## CuFeSe2 (P-42m), +3% biaxial strain in the (001) plane
SevenNet-0 (machine-learned potential) results
atomic volume: 21.6 A^3/atom
experimental value: unstrained CuFeSe2 (P-42c): volume = 21.12 Å³/atom (diffraction)

## HfWTi2O8 (No. 35)
PET-OMat-S (machine-learned potential) results
atomic volume: 11.6 A^3/atom

## MnGa2O4 (Fd-3m), +3% uniaxial strain along [110]
PBEsol results
atomic volume: 10.8 A^3/atom

## Sc2InAl2N5 (Immm), -1.5% uniaxial strain along [100]
PET-OMat-S (machine-learned potential) results
atomic volume: 10.7 A^3/atom